DFT results

monoclinic PRaTe3 (P21/c) / r²SCAN+rVV10 / mass density 5.86 g/cc / energy above the lowest-energy combination of other phases 18 meV atom⁻¹ / atomisation energy per atom 3.38 eV per atom
tetragonal AuIr2Rh7 (P4/mmm) / r²SCAN / calculated E_g 0.0 eV
cubic Au2CuZr (311) (Fm-3m) / r²SCAN / surface formation energy 1.5 J m⁻²
orthorhombic Be2K2O11Si3Zn2 (Imma) / r²SCAN / enthalpy of formation -2.6 eV per atom
trigonal Eu2F2O (P-3m1) / r²SCAN / enthalpy of formation -3.6 eV per atom
Ag3PaTe4 (P-43m) / r²SCAN+rVV10 / atomic volume 34 Å3/atom
hexagonal Ga4Nb2Zr3 (11-20) (P63/mcm) / r²SCAN / vacuum work function 3.7 eV
orthorhombic Fe6Ga3Ge2Mn3 (Pmm2) / r²SCAN / enthalpy of formation -0.1 eV per atom
tetragonal Lu2Ru (211) (I4/mcm) / GGA-PBE / vacuum work function 2.8 eV
Be4P6N12S (Cm) / r²SCAN / bulk modulus 151 GPa
Ba2H3Br (P-3m1) / HSE / calculated E_g 3.1 eV
tetragonal BaGa2Pd2 (I4/mmm) / GGA-PBEsol / calculated E_g 0.0 eV
trigonal GaGeHSr (P3m1) / r²SCAN / enthalpy of formation -0.6 eV per atom
tetragonal Al13Hf3Mg2Sc2 (P4mm) / r²SCAN / net magnetization 0.0 μB per atom
Si: silicon with 3 Si removed, in charge state −1, structure 0b1771 / r²SCAN / E_rel (start = 0) -0.24 eV
cubic perovskite thallium magnesium trifluoride / r²SCAN / enthalpy of formation -3.1 eV per atom
ClV⁺ in strained 3C-SiC (ε = (+2, 0, −2)%) / ΔSCF r²SCAN with transition dipole from the orbitals / radiative lifetime 203 ns
monoclinic GeLaRh (P21/c) / r²SCAN / enthalpy of formation -1.0 eV per atom
B2 nickel monoaluminide / r²SCAN / atomic volume 12 Å3/atom; vs experimental value: volume = 11.96 Å³/atom (diffraction)
hexagonal Cl6SnTh (P-6) / r²SCAN+rVV10 / mass density 4.54 g/cc / energy above the lowest-energy combination of other phases 8 meV atom⁻¹ / atomisation energy per atom 4.28 eV per atom
Ni3Ru on Ni(111) at 0 °C / RPBE / d-band center ε_d -1.52 eV / min. ΔE_ex with the 2nd layer -0.01 eV / CO adsorption energy E_ads -1.73 eV
ThTa2O4N2 (C2/m) / HSE / calculated E_g 3.6 eV
10 um 3C-C with 2E15/cm3 doping / VASP (mBJ) (remark: an upper limit) / log10(J_tunnel) at V_BR -20 A/cm²
TiN: the TiN(001) surface with 1 Cl and 2 O added, and 1 N removed, structure d55cfc / our DFT code (PBEsol) / E_rel (start = 0) -6.04 eV